Simulation summary

Mo3WIr2Cu2 (space group C222, No. 21) | r2SCAN+SOC | volume 14.2 Å³ per atom
Ba2CaPbS4 (space group P2/m) | optPBE-vdW | lowest optical phonon at the zone centre (negative if imaginary) 45.44 cm⁻¹
Li2GeSe2Te (space group Imm2, No. 44) | HISS+SOC | calculated band gap 1.98 eV
CdSbO2F (space group P21/m, No. 11), -0.5% biaxial strain parallel to (100) | r2SCAN+D3(BJ) | longest distance from O to its first shell of neighbours 2.129 Å | strain normal to the (100) plane 0.645 %
RbNaZn2As2 (space group P-3m1, No. 164) | PBEsol | hole mass (harmonic mean over directions) 0.079 m_e | shear modulus (Hill average) 24.78 GPa | Young's modulus (Hill average) 60.48 GPa | elastic constant C11 114.5 GPa | elastic constant C12 35.05 GPa
LaScCu2O2Te2 (space group P4mm) | optPBE-vdW | lowest optical phonon at the zone centre (negative if imaginary) 37.31 cm⁻¹
In4Te3S (space group Pm, No. 6) | r2SCAN (remark: doubtful: it relaxed to a cell whose proportions differ from the given one's by over 8%) | longitudinal speed of sound in a polycrystal 2.682 km/s | transverse speed of sound in a polycrystal 1.625 km/s | elastic Debye temperature 169.0 K
La2AgCu (space group Amm2, No. 38) | PBEsol | density of states within about 0.2 eV of the Fermi level 0.938 states/eV per atom | mean Fermi velocity 2.619 10⁵ m/s | shear modulus (Hill average) 11.83 GPa | Young's modulus (Hill average) 33.00 GPa | Drude plasma energy (mean over directions) 3.150 eV | resistivity times mean free path, ρλ (mean over directions) 19.01 10⁻¹⁶ Ω m²
BaMg2Cu (space group R3m, No. 160) | r2SCAN | calculated band gap 0.00 eV
B2 NiMn, ε = +1.6% along [110], all other strain components zero | r2SCAN | magnetic moment 2.42 μB per atom
CoSn (space group P21/m, No. 11), using the AuSn cell parameters | HSE06 | lowest optical phonon at the zone centre (negative if imaginary) 23.48 cm⁻¹
Ti2VGe2Si4 (space group C222) | r2SCAN | formation energy -0.41 eV per atom
In3GaAlN5 (space group R3m, No. 160), +3% biaxial strain parallel to (10-10) | GFN1-xTB (tight binding) | energy relative to the unstrained cell 11.68 meV/atom | mean in-plane stress, positive in tension 3.994 GPa
AlGa3P2Sb2 (space group C2, No. 5) | LDA (remark: doubtful: it includes the strain energy of another functional's geometry) | formation energy -0.26 eV per atom
NiCuSn4 (space group P4/mmm, No. 123), shear strain of +3.6% between the [110] and [001] directions | r2SCAN | mean distance to the nearest neighbour 2.702 Å | shortest distance from Cu to its first shell of neighbours 2.737 Å | longest distance from Cu to its first shell of neighbours 2.786 Å
Hf3Sc5In (space group Imm2) | LDA (remark: doubtful: it includes the strain energy of another functional's geometry) | energy of mixing from Sc8In and Hf8In in the I4/mmm structure 37.50 meV/atom
thallium(I) hexafluorophosphate (TlPF6) (space group R-3m, No. 166) | MS0 | volume 14.9 Å³ per atom; vs measured: TlPF6 (Pa-3): volume = 15.64 Å³/atom (diffraction)
Mg5S4Te (space group I-4m2) | HSE06 | calculated band gap 2.52 eV
K2BeGeTe4 (space group I-4, No. 82), +2% biaxial strain parallel to (001) | HSE06 | calculated band gap 1.49 eV
Mg2GaGe (space group Amm2, No. 38) | MN12-L | density of states within about 0.2 eV of the Fermi level 0.165 states/eV per atom | mean Fermi velocity 9.167 10⁵ m/s
Cu2ZnSnSe4 (space group I-42m), -0.8% uniaxial strain along [110] | PBEsol | lowest optical phonon at the zone centre (negative if imaginary) 56.11 cm⁻¹
Ti4AuC2S (space group P-6m2), on the lattice of V4AuC2S | r2SCAN | resistivity from phonons at 300 K (in the basal plane) 55.10 μΩ cm | resistivity from phonons at 300 K (along c) 64.46 μΩ cm | electron-phonon coupling constant λ 1.017 | electrons' mean free path at 300 K 3.195 nm
BaAu2As2 (space group P21/m, No. 11) | r2SCAN | bulk modulus 76 GPa
Na2Li2SrP2 (space group R-3m, No. 166) | vdW-DF-cx | hole mass (harmonic mean over directions) 0.414 m_e